Calculated properties

Task: estimate the r2SCAN+rVV10 result for tin bismuth telluride (Sn2BiTe) (space group R-3m, No. 166).
Answer: V/N 30.9 Å³/atom

Task: estimate the r2SCAN+rVV10 result for magnesium cadmium telluride (Mg2CdTe3) (space group Cmc21, No. 36).
Answer: V/N 33.8 Å³/atom

Task: estimate the DFT (r2SCAN) result for W2NiRu (space group Pmmn).
Answer: V/N 13.9 Å³/atom

Task: estimate the DFT (r2SCAN) result for gadolinium copper oxide (Gd4Cu2O) (space group I4/mmm, No. 139).
Answer: V/N 22.2 Å³/atom

Task: estimate the r2SCAN+rVV10 result for CsGaF3 (space group Fm-3m).
Answer: V/N 17.5 Å³/atom

Q: What does DFT (r2SCAN) give for hafnium beryllium germanide (HfBeGe) (space group P63/mmc, No. 194)?
A: The V/N is 14.6 Å³/atom.

Q: What does DFT (r2SCAN) give for LiLa4Tl3 intermetallic (space group Im-3m, No. 229)?
A: The V/N is 31.0 Å³/atom.

Task: estimate the DFT (r2SCAN) result for Rb2CdO2 (space group P2/c).
Answer: V/N 22.5 Å³/atom

Task: estimate the optB86b-vdW result for yttrium copper scandium oxide (YCu2ScO4) (space group R-3m, No. 166).
Answer: V/N 14.1 Å³/atom

Q: What does DFT (r2SCAN) give for zinc tantalum oxide (ZnTa2O4) (space group P63/mmc, No. 194)?
A: The V/N is 12.0 Å³/atom.

Q: What does DFT (r2SCAN) give for gadolinium silver aluminum fluoride (GdAg24Al7F48) (space group P-1, No. 2)?
A: The V/N is 13.3 Å³/atom.

Q: What does r2SCAN+rVV10 give for magnesium cadmium selenide (Mg2CdSe3) (space group Cc, No. 9)?
A: The V/N is 26.8 Å³/atom.

Q: What does hybrid DFT (HSE06) give for gallium tin oxide (Ga4Sn3O12) (space group C2/m, No. 12)?
A: The V/N is 11.7 Å³/atom.

In the lab, TiS2 (P-3m1) shows a volume of 19.14 Å³/atom (diffraction).
Q: What does DFT (r2SCAN) give for titanium sulfide (TiS2) (space group P-3m1, No. 164)?
A: The V/N is 20.2 Å³/atom.

Q: What does r2SCAN+rVV10 give for calcium mercury cadmium fluoride (CaHg2Cd3F12) (space group Pmm2, No. 25)?
A: The V/N is 13.3 Å³/atom.

Task: estimate the DFT (r2SCAN) result for cobalt nickel silicide (CoNiSi) (space group Pnma, No. 62).
Answer: V/N 10.6 Å³/atom

Q: What does DFT (r2SCAN) give for Nb9O (space group Im-3m)?
A: The V/N is 16.9 Å³/atom.

Task: estimate the DFT (r2SCAN) result for palladium zinc arsenide (Pd30Zn4As) (space group Amm2, No. 38).
Answer: V/N 14.9 Å³/atom

Task: estimate the r2SCAN+rVV10 result for Cs3InI4 (space group Im-3m).
Answer: V/N 44.2 Å³/atom

Q: What does DFT (r2SCAN) give for zirconium aluminum silicide (Zr3Al2Si) (space group Fddd, No. 70)?
A: The V/N is 19.2 Å³/atom.

Task: estimate the r2SCAN+rVV10 result for Ge2SeS3 (space group P42/nmc).
Answer: V/N 23.9 Å³/atom

Q: What does r2SCAN+rVV10 give for CsNi3In5 intermetallic (space group P6/mmm, No. 191)?
A: The V/N is 25.4 Å³/atom.

Q: What does r2SCAN+rVV10 give for ZnGeTe2 (space group P3m1, No. 156)?
A: The V/N is 27.8 Å³/atom.

Task: estimate the DFT (r2SCAN) result for HfTiRh2 (space group I4/mmm).
Answer: V/N 16.0 Å³/atom

Task: estimate the DFT (r2SCAN) result for Na5Mo7Si4N18 (space group P3m1, No. 156).
Answer: V/N 10.7 Å³/atom

Q: What does r2SCANh give for Ag16BiGa7B8O32 (space group I-4, No. 82)?
A: The V/N is 11.4 Å³/atom.

When Y2Mo2O7 (Fd-3m) is measured, the volume is 12.17 Å³/atom (diffraction).
Task: estimate the r2SCAN+U+rVV10 result for yttrium molybdenum oxide (Y2Mo2O7) (space group I41/a, No. 88).
Answer: V/N 12.3 Å³/atom

Q: What does r2SCAN+rVV10 give for vanadium sulfide (VS2) (space group P31m, No. 157)?
A: The V/N is 17.7 Å³/atom.

Q: What does r2SCAN+rVV10 give for LiNi4CoO6 (space group C2/m)?
A: The V/N is 8.6 Å³/atom.

Experiment gives InBr (Cmcm) a volume of 32.67 Å³/atom (diffraction).
Task: estimate the HSE06+D3 result for indium bromide (InBr) (space group Cmcm, No. 63).
Answer: V/N 30.7 Å³/atom

Q: What does DFT (PBEsol) give for protactinium zirconium nitride (Pa4ZrN5) (space group I4/m, No. 87)?
A: The V/N is 14.2 Å³/atom.

Q: What does DFT (r2SCAN) give for Al24Ge5TcO48 (space group P2/m, No. 10)?
A: The V/N is 10.0 Å³/atom.